DFT results

Tl2WO4 (thallium tungstate) (space group C2) by HSE06 hybrid DFT -> theoretical E_g (direct) 4.51 eV, theoretical band gap with SOC 4.07 eV
barium gallium nitride Ba3GaN3 (space group C2/m) by HSE06 hybrid DFT -> theoretical E_g (direct) 2.24 eV
bismuth mercury oxide Bi2HgO4 (space group P21/c) by HSE06 hybrid DFT -> theoretical E_g (direct) 2.99 eV, theoretical band gap with SOC 2.79 eV
magnesium beryllium aluminum fluoride MgBeAlF7 (space group Cmce) by HSE06 hybrid DFT -> theoretical E_g (direct) 9.50 eV, ρ 2.83 g cm⁻³, energy relative to competing phases 48 meV/atom
BaZn(CN2)2 (space group I-42d) by HSE06 hybrid DFT -> theoretical E_g (direct) 5.08 eV, theoretical band gap with SOC 5.05 eV
double perovskite Ba2ScSbO6 by HSE06 hybrid DFT -> theoretical E_g (direct) 5.40 eV, theoretical band gap with SOC 5.35 eV [measured: band gap = 4.2 eV (powder, diffuse reflectance)]
Si6O5(PO4)5 (space group P1) by HSE06 hybrid DFT -> theoretical E_g (direct) 0.95 eV
Ag2CdGeSe2S2 (space group Fmm2) by r2SCAN meta-GGA -> theoretical E_g (direct) 0.52 eV
Zn2ZrON2 (space group P63mc) by HSE06 hybrid DFT -> theoretical E_g (direct) 2.75 eV, theoretical band gap with SOC 2.73 eV, ρ 6.04 g cm⁻³, energy relative to competing phases 58 meV/atom
lanthanum scandium oxide La5Sc3O12 (space group P-1) by HSE06 hybrid DFT -> theoretical E_g (direct) 5.70 eV, theoretical band gap with SOC 5.60 eV, ρ 5.93 g cm⁻³, energy relative to competing phases 70 meV/atom
GeMo2O8 (space group Pnnm) by HSE06 hybrid DFT -> theoretical E_g (direct) 5.38 eV, ρ 3.69 g cm⁻³, energy relative to competing phases 31 meV/atom
thortveitite (Sc2Si2O7) (space group C2/m) by HSE06 hybrid DFT -> theoretical E_g (direct) 6.57 eV, ρ 3.39 g cm⁻³, energy relative to competing phases -26 meV/atom [measured: density = 3.3 g/cm³ (thortveitite)]
orthorhombic aluminum molybdate by HSE06 hybrid DFT -> theoretical E_g (direct) 5.48 eV, theoretical band gap with SOC 5.42 eV, ρ 3.39 g cm⁻³, energy relative to competing phases -56 meV/atom
strontium magnesium silicide SrMgSi (space group Pnma) by r2SCAN meta-GGA -> theoretical E_g (direct) 0.27 eV
CaBiMgO2(AsO4) (space group Pnma) by PBE0 -> theoretical E_g (direct) 5.46 eV, ρ 5.17 g cm⁻³
calcite-type iron borate by r2SCAN meta-GGA -> theoretical E_g (direct) 1.77 eV